Simulation summary

Q: What does rVV10 give for ZrWSe2Te2 (P3m1) (remark: without LO-TO splitting)?
A: The highest zone-center phonon is 252 cm-1.

Q: What does PBEsol give for CuVO₃ (Cmcm) (remark: without LO-TO splitting)?
A: The highest zone-center phonon is 985 cm-1.

Task: estimate the PBEsol result for Ti₂Mo₂N₃ (C2/m) (remark: without LO-TO splitting).
Answer: highest zone-center phonon 675 cm-1

Q: What does SevenNet-l3i5 (machine-learned potential) give for RbSr₂TaO₅ (Immm) (remark: without LO-TO splitting)?
A: The highest zone-center phonon is 673 cm-1.

Q: What does PET-OMat-S (machine-learned potential) give for LaLuZrGa₂ (I4̄m2) (at 8 GPa) (remark: without LO-TO splitting)?
A: The highest zone-center phonon is 250 cm-1.

Task: estimate the PBEsol result for MoGeSi (I4mm) (remark: without LO-TO splitting).
Answer: highest zone-center phonon 362 cm-1

Q: What does r2SCAN give for In₂AlAs₂P (Cm) (remark: without LO-TO splitting)?
A: The highest zone-center phonon is 410 cm-1.

Task: estimate the PET-MAD-S 1.6 (machine-learned potential) result for Na2Li2Cd2Se3S (C2) (remark: without LO-TO splitting).
Answer: highest zone-center phonon 376 cm-1

Task: estimate the PET-OMAD-S (machine-learned potential) result for CaPtBN (P4/nmm) (remark: without LO-TO splitting).
Answer: highest zone-center phonon 1302 cm-1

Q: What does PBEsol give for HfTiCSb (P6₃mc) (remark: without LO-TO splitting)?
A: The highest zone-center phonon is 590 cm-1.

Q: What does r2SCAN give for CuAgGaBO₄ (I4̄) (remark: without LO-TO splitting)?
A: The highest zone-center phonon is 863 cm-1.

Task: estimate the r2SCAN result for BiSF (P63mc) (remark: without LO-TO splitting).
Answer: highest zone-center phonon 280 cm-1

Task: estimate the PBEsol result for Ag₂CuGaF₆ (C2/m) (remark: without LO-TO splitting).
Answer: highest zone-center phonon 581 cm-1

Task: estimate the PBEsol result for ordered Rb₀.₅K₀.₅ZnSb (P3̄m1) (remark: without LO-TO splitting).
Answer: highest zone-center phonon 207 cm-1

Q: What does PBEsol give for BaZnBO₃F (P6̄) (+3% biaxial strain in the (11-20) plane) (remark: without LO-TO splitting)?
A: The highest zone-center phonon is 1227 cm-1.

Task: estimate the HSE06 result for ScCuCoGa (F4̄3m) (remark: doubtful: a missing or small moment may come from starting with too little spin, or none; without LO-TO splitting).
Answer: highest zone-center phonon 275 cm-1

Task: estimate the PBEsol result for CuPd2Sn (Fm-3m) (remark: without LO-TO splitting).
Answer: highest zone-center phonon 183 cm-1

Task: estimate the r2SCAN result for cubic Laves phase HfCr₂ (remark: without LO-TO splitting).
Answer: highest zone-center phonon 347 cm-1

Task: estimate the HSE06 result for antiperovskite Lu₃AlC (Pm3̄m) (remark: without LO-TO splitting).
Answer: highest zone-center phonon 409 cm-1

Q: What does rVV10 give for I (P2/c) (+1% biaxial strain in the (001) plane) (remark: without LO-TO splitting)?
A: The highest zone-center phonon is 140 cm-1.
Measurements on unstrained I (Cmce) find a highest zone-centre phonon of 189.3 cm⁻¹ (Raman spectroscopy).

Task: estimate the LDA result for L12 ZrAl₃ (Pm3̄m) (at 3 GPa) (remark: without LO-TO splitting).
Answer: highest zone-center phonon 347 cm-1

Q: What does r2SCAN give for zircon ScVO₄ (at 8 GPa) (remark: without LO-TO splitting)?
A: The highest zone-center phonon is 981 cm-1.
When ScVO4 (I41/amd) at ambient pressure is measured, the highest zone-centre phonon is 914.2 cm⁻¹ (powder, Raman).

Q: What does LDA give for LaCu2Ni3 (P6/mmm) (remark: without LO-TO splitting)?
A: The highest zone-center phonon is 310 cm-1.

Q: What does PET-OMAD-S (machine-learned potential) give for TiHf2B6 (P6/mmm) (remark: without LO-TO splitting)?
A: The highest zone-center phonon is 869 cm-1.

Q: What does PET-MAD-S 1.6 (machine-learned potential) give for Sc2N (P63mc) (+3.6% biaxial strain in the (11-20) plane) (remark: without LO-TO splitting)?
A: The highest zone-center phonon is 441 cm-1.

Task: estimate the PBEsol result for alpha-PbO2-type SnO2 (Pbcn) (+2.4% biaxial strain in the (001) plane) (remark: without LO-TO splitting).
Answer: highest zone-center phonon 680 cm-1
As measured, unstrained SnO2 (rutile, P42/mnm) has a highest zone-centre phonon of 782 cm⁻¹ (single crystal, B2g, Raman active).

Q: What does rVV10 give for CrAu₃ (Pm3̄m) (remark: without LO-TO splitting)?
A: The highest zone-center phonon is 166 cm-1.

Q: What does PBEsol give for SrMgPdZn (R3m) (remark: without LO-TO splitting)?
A: The highest zone-center phonon is 301 cm-1.

Q: What does PBEsol give for LaTaO4 (Cmc21) (-1.5% biaxial strain in the (100) plane) (remark: without LO-TO splitting)?
A: The highest zone-center phonon is 828 cm-1.
Experimentally, unstrained LaTaO4 (P21/c) has a highest zone-centre phonon of 832 cm⁻¹ (polycrystal, 97.5% dense, infrared reflectivity fit).

Q: What does r2SCAN give for IrGe₂ (Pnnm) (remark: without LO-TO splitting)?
A: The highest zone-center phonon is 269 cm-1.

Task: estimate the Stillinger-Weber (force field) result for ordered Cd₀.₂Hg₀.₈Te (I4̄m2) (remark: without LO-TO splitting).
Answer: highest zone-center phonon 193 cm-1
Experimentally, Cd0.2Hg0.8Te (alloy, F-43m) has a highest zone-centre phonon of 152 cm⁻¹ (film, 300 K, far-infrared reflectivity).

Task: estimate the r2SCAN result for monoclinic Cu₂GeS₃ (Cc) (+1.5% biaxial strain in the (010) plane, other dimensions held) (remark: without LO-TO splitting).
Answer: highest zone-center phonon 383 cm-1